Task: estimate the MACE-MPA-0 (machine-learned potential) result for Sn2Ag [R-3m] (remark: doubtful: it relaxed to a cell whose proportions differ from the given one's by over 8%; without LO-TO splitting).
Answer: top optical phonon 104 cm⁻¹

Q: What does AM05 give for In3Li [I4/mmm] (remark: without LO-TO splitting)?
A: The top optical phonon is 244 cm⁻¹.

Task: estimate the vdW-DF3-opt2 result for lonsdaleite germanium (-2% uniaxial strain along [1-100]) (remark: without LO-TO splitting).
Answer: top optical phonon 288 cm⁻¹
Experiment gives unstrained Ge (4-layer polytype, P63/mmc) a highest zone-centre phonon of 299 cm⁻¹ (powder, Raman).

Task: estimate the SOGGA11 result for Ag2Sb [C2/c] (remark: without LO-TO splitting).
Answer: top optical phonon 120 cm⁻¹

Task: estimate the HSE result for AlGa2In2As5 [I-4m2] (-1.6% biaxial strain in the (001) plane) (remark: without LO-TO splitting).
Answer: top optical phonon 380 cm⁻¹

Task: estimate the PET-OMat-S (machine-learned potential) result for PdMg2 [I4/mmm] (remark: without LO-TO splitting).
Answer: top optical phonon 300 cm⁻¹

Task: estimate the r²SCAN result for In2BaTeSe3 [C2] (-3% biaxial strain in the (100) plane) (remark: without LO-TO splitting).
Answer: top optical phonon 232 cm⁻¹

Q: What does EAM (force field) give for Cu2MoTi3 [P-3m1] (remark: without LO-TO splitting)?
A: The top optical phonon is 273 cm⁻¹.